Computed values

In the lab, FeO(OH) (goethite, Pnma) shows a density of 4.268 g/cm³.
Q: What does r2SCAN+U give for FeO(OH) (P-1)?
A: The calculated density is 4.17 g/cc and the E_hull (compound itself excluded from the hull) is 70 meV atom⁻¹.

Task: estimate the r2SCAN+U result for triclinic MnLi3K2O4 (P-1).
Answer: mean atomic volume 13.3 Å³ per atom

Q: What does r²SCAN give for NaTi2O4 (Fd-3m)?
A: The shear modulus of elasticity is 55 GPa and the Young's modulus is 146 GPa.

Task: estimate the B3LYP result for rhombohedral RuSn16Ca15O48 (R3).
Answer: computed bandgap 2.41 eV

Q: What does r²SCAN give for monoclinic ZnHgAs2P2 (P21/c)?
A: The calculated density is 5.69 g/cc, the E_hull (compound itself excluded from the hull) is 27 meV atom⁻¹ and the cohesive energy of the solid is 2.55 eV/atom.

Q: What does r²SCAN give for tetragonal Ir2LuGe2(100) surface (P4/nmm)?
A: The E_vac − EF is 4.37 eV.

Q: What does derived from HSE06, and from the study of doping limits (r2SCAN+rVV10, against HSE06's band edges) give for monoclinic LiSbO2 (C2/c)?
A: The width of the Fermi-level window between the doping limits is 2.09 eV.

Q: What does r²SCAN give for Ca2As (I4/mmm) (no spin)?
A: The computed bandgap is 0.00 eV.

Q: What does r2SCAN+rVV10 give for Mn4O4(HF)2(H5O2)(OH)4F5 (P-1)?
A: The calculated density is 3.07 g/cc, the E_hull (compound itself excluded from the hull) is 60 meV atom⁻¹ and the cohesive energy of the solid is 4.02 eV/atom.

Task: estimate the r²SCAN result for rhombohedral Bi13Lu3O24 (R3).
Answer: bulk modulus K 56 GPa

Task: estimate the r²SCAN result for a H interstitial defect (H(i)) in monoclinic Pt3NiSi4 (Pm) (remark: in a cell of 16 atoms).
Answer: Eb of one added H atom -1.28 eV and volume change on inserting one H atom 4.3 Å^3

Experimentally, MnNbSi (P-62m) has a volume of 14.07 Å³/atom (diffraction).
Q: What does SCAN give for hexagonal MnNbSi (P-62m)?
A: The mean atomic volume is 14.2 Å³ per atom.

Q: What does r²SCAN give for a dilute Cu impurity in cubic TaCo2Si (Fm-3m)?
A: The solution enthalpy ΔH_sol of copper is -2.33 eV, the enthalpy of solution of Cu at saturation is -2.33 eV, the Cu impurity relaxation volume Ω_rel is -0.8 Å^3 and the ΔH_sol(saturation) − ΔH_sol(elemental reference) is 0.00 eV.

Task: estimate the r2SCANh result for triclinic Sc31AgSe32S16 (P-1).
Answer: computed bandgap 0.89 eV

Q: What does r²SCAN give for a dilute Ga solute in AlGe2 (I41/amd)?
A: The solution enthalpy ΔH_sol of gallium is -0.12 eV, the enthalpy of solution of Ga at saturation is -0.12 eV, the Ga impurity relaxation volume Ω_rel is -1.5 Å^3 and the ΔH_sol(saturation) − ΔH_sol(elemental reference) is 0.00 eV.

Q: What does r²SCAN give for cubic Pt3Zr?
A: The calculated density is 17.27 g/cc, the E_hull (compound itself excluded from the hull) is 14 meV atom⁻¹, the cohesive energy of the solid is 6.77 eV/atom and the D(EF) is 0.11 per eV per atom.

Q: What does r2SCANh give for cubic Al7GaLa8O24 (Pm-3m)?
A: The magnetization M is 0.00 μ_B/atom.

Q: What does r2SCAN+rVV10 give for tetragonal BaSiP2 (I4/mcm)?
A: The E_form is -0.78 eV/atom.

Task: estimate the r²SCAN result for cubic Al8Co16Mn7Y (Fm-3m).
Answer: maximum local moment m_max 3.22 μ_B, saturation magnetization 0.00 T, magnitude of the spin polarisation of the Fermi-level density of states 0.00 % and energy gain of the FM state over the most stable alternative spin configuration -9 meV per magnetic atom

Task: estimate the the study of a defect (r2SCAN, along one configuration coordinate) result for P on S's site in LaScSeS2 (Pnma).
Answer: width of the acceptor-related luminescence band at room temperature 0.38 eV and Huang-Rhys factor of the defect 16.4

Task: estimate the r2SCAN, for its lowest face result for trigonal Ti3Sc3C4 (P-3m1).
Answer: surface energy γ 1.55 J/m^2 and Φ 3.39 eV

Q: What does r2SCAN+U+rVV10 give for monoclinic Ti2Mn2F15 (P21)?
A: The shear modulus of elasticity is 11 GPa and the Young's modulus is 27 GPa.

Q: What does r²SCAN give for the (01-15) surface of Mg2Cu3Ga (R-3m)?
A: The γ_surf is 1.37 J/m^2.

Q: What does r²SCAN give for LuOs2SiC (Cmcm)?
A: The bulk modulus K is 228 GPa.